Within GW (G0W0 from PBE), 6R-PbI2 [R-3m] is found to have a calculated band gap of 3.17 eV. When PbI2 (P-3m1) is measured, the band gap is 2.32 eV (298 K, direct). Within WC, chromium nitride (Cr4N) [Cmmm] (at 2.5 GPa) is found to have a V/N of 10.2 Å^3/atom. Within r2SCAN meta-GGA, GeO2 [Pna21] (+1% uniaxial strain along [100], other dimensions held) (remark: without LO-TO splitting) is found to have a maximum zone-center phonon frequency (no LO-TO splitting) of 950 cm⁻¹. Experiment gives unstrained GeO2 (rutile-type, P42/mnm) a highest zone-centre phonon of 873 cm⁻¹ (300 K, micro-Raman spectroscopy). ScTaB4 [P6/mmm] (on the lattice of ScVB4) was studied in HSE06 hybrid DFT, where its near-Fermi-level density of states (DOS, window half-width ≈ 0.2 eV) equals 0.114 states/eV per atom. KNaS [Pnma] was studied in HSE06 hybrid DFT, where its V/N equals 35.0 Å^3/atom. Ti2Mo2S5Te3 [P3m1] was studied in rVV10, where its incompressibility equals 42 GPa. ScCo4Zn intermetallic [F-43m] was studied in HSE06 hybrid DFT (remark: without LO-TO splitting), where its maximum zone-center phonon frequency (no LO-TO splitting) equals 350 cm⁻¹. Sr2Cd4AlInSi2 [C2] was studied in r2SCAN+SOC, where its calculated band gap equals 0.00 eV. Within HSE06 hybrid DFT, scandium copper oxide (ScCu2O4) [I4_1/a] is found to have a heat of formation of -1.61 eV per atom. Zr2S3Te [P3m1] was studied in HSE06+D3(BJ), where its V/N equals 23.0 Å^3/atom. Sr2GaO3H [I4mm] was studied in DFT (PBEsol) (remark: without LO-TO splitting), where its maximum zone-center phonon frequency (no LO-TO splitting) equals 898 cm⁻¹. AlPOTe3 [P1] was studied in r2SCAN+D3(BJ), where its calculated band gap equals 0.97 eV. phi-AgIn2 [I4/mcm] (-4.5% biaxial strain in the (110) plane) was studied in PET-OMAD-S (machine-learned potential) (remark: without LO-TO splitting), where its maximum zone-center phonon frequency (no LO-TO splitting) equals 228 cm⁻¹. Within r2SCAN meta-GGA, magnesium zinc oxide (Mg3ZnO4) [R-3m] (-0.8% uniaxial strain along [1-100]) is found to have a V/N of 9.3 Å^3/atom. SnO2 [I-4] was studied in HSE06 hybrid DFT, where its calculated band gap equals 4.10 eV. In experiments on SnO2 (rutile, P42/mnm), the band gap is 3.6 eV (direct, low temperature). P3O4Br [P4/mmm] was studied in LAK, where its V/N equals 13.0 Å^3/atom.